Q: What does DFT (PBEsol) give for ZrW3SSe7 in Cm?
A: The electronic DOS in a window of about ±0.4 eV centered on the Fermi energy is 0.400 states/eV per atom.

Q: What does PET-OMat-S (machine-learned potential) give for BaWP3 in C2/m?
A: The minimum optical phonon frequency ω_min at the Γ point (imaginary modes negative) is -43.20 cm⁻¹.

Task: estimate the DFT (PBEsol) result for Sr2CaRuO6 in I4/m (-0.8% biaxial strain in the (001) plane).
Answer: net magnetic moment μ 0.20 μ_B/atom

Task: estimate the SevenNet-l3i5 (machine-learned potential) result for Fe4Pt3Ni in I4/mmm.
Answer: formation energy from the elements -0.22 eV per atom

Q: What does HSE06 hybrid DFT give for Ba2WO5 in Pnma (+1% biaxial strain in the (001) plane)?
A: The distance from barium to the furthest atom in its first coordination sphere is 3.072 angstrom and the out-of-plane strain ε⊥ for the (001) orientation is -0.744 %.

Q: What does HSE06 hybrid DFT give for La2NAs in P4/nmm (remark: doubtful: it includes the strain energy of another functional's geometry)?
A: The formation energy from the elements is -1.56 eV per atom.

Q: What does DFT-LDA give for Ge2As2Te5 in P-3m1 (+1.5% uniaxial strain along [0001])?
A: The theoretical direct gap Eg,dir is 0.412 eV.

Q: What does HSE06 hybrid DFT give for TaCo2Al5 in I4/mmm (remark: without LO-TO splitting)?
A: The maximum zone-center phonon frequency (no LO-TO splitting) is 401 cm⁻¹.

In the lab, AlP (F-43m) shows an electronic permittivity of 7.54. In the lab, AlP (zincblende, F-43m) shows a refractive index of 3 (300 K).
Q: What does DFT-LDA give for wurtzite aluminum phosphide in P63mc?
A: The minimum optical phonon frequency ω_min at the Γ point (imaginary modes negative) is 99.49 cm⁻¹, the ⟨ε∞⟩ is 8.416, the long-wavelength refractive index n∞ averaged over polarisation directions is 2.901 and the Δn (ne − no) is 0.064.

Task: estimate the r2SCAN meta-GGA result for Mg5Cu3 in Cmmm.
Answer: volume 16.6 Å^3/atom

Q: What does PBEsol+DMFT give for Ni7Zn3 in C2/m?
A: The largest local d moment surviving at long times in the paramagnet is 0.234 Bohr magnetons, the max. d-shell μ_inst is 0.994 Bohr magnetons and the quasiparticle mass renormalisation is 1.867.

Q: What does r2SCAN meta-GGA give for In2Al2As3Sb in R3m?
A: The crystallographic density Dx is 4.824 g/cm^3, the average nearest-neighbour interatomic distance is 2.557 angstrom, the lattice parameter a is 4.237 angstrom, the unit-cell edge length c is 41.87 angstrom and the ⟨dNN⟩ (As site, 4-fold coordination) is 2.574 angstrom.